Calculated properties

Compound	Space group	Case	expt.	Functional	Remark	Atomic volume [Å³ per atom]
SnTi₂Se₆	R3̄	-	-	rVV10	-	24.2
Mn2Sb	P4/nmm	-	volume 18.17 Å³/atom (diffraction)	r²SCAN	not the ground state; doubtful	18.4
wurtzite InSb	P63mc	-	InSb (F-43m): volume 33.98 Å³/atom (diffraction)	r2SCAN+D4+SOC	-	34.8
NbWC	P3m1	-	-	PET-MAD-S 1.6 (machine-learned potential)	-	13.2
ordered BeHg₀.₅Zn₀.₅S₂	P3m1	-	-	GGA-PBEsol	-	17.9
ZnTe	R3m	-	ZnTe (F-43m): volume 28.22 Å³/atom (diffraction)	Stillinger-Weber (force field)	-	28.4
Rb₂SCl₆	Fm3̄m	uniaxial strain ∥ [111]: -0.5%	-	r²SCAN	-	27.3
VAgZn₂	P4/mmm	-	-	r2SCAN+D3(BJ)-ATM	-	14.3
K3Sc3TeSe5	Cm	-	-	PET-OMat-S (machine-learned potential)	-	27.7
Hg₃SSe₂	P3m1	-	-	HSE06	-	28.4
InGa4Sb5	R3m	-	-	PET-OMAD-S (machine-learned potential)	-	29.7
Mg3Ni2Cu	Cmmm	-	-	GGA-PBEsol	-	14.1
2H-SiC	P63mc	+1.2% uniaxial strain along [1-100]	unstrained SiC (P63mc): volume 10.34 Å³/atom (diffraction)	SCAN+rVV10	-	10.4
Cs₄Cu₃Ag	Pmm2	-	-	HSE06	-	43.5
ordered CdTe₀.₂₅Se₀.₇₅	P4̄3m	-	-	PET-OMAD-S (machine-learned potential)	-	29.6
CN	Pnnm	-	-	r²SCAN	-	6.1
PtAuAg₂	R3m	-	-	HSE06	-	16.7
RuRhPt₂	P4/mmm	-	-	GGA-PBEsol	-	14.2
Pd₂AgSn	Fm3̄m	-	-	LDA	-	16.0
ordered GeS₀.₂₅Se₀.₂₅Te₀.₅	R3m	at 6 GPa	-	GGA-PBEsol	-	21.1
InAl2N3	Imm2	+1% biaxial strain in the (010) plane	-	vdW-DF-cx	-	12.2
In2AsN	P4/mmm	-	-	GGA-PBEsol	-	18.0
SrCuO₆I	P312	uniaxial strain ∥ [11̄00]: +0.75%	-	r²SCAN	-	13.7
Pd8B3C	P422	-	-	r²SCAN	-	11.8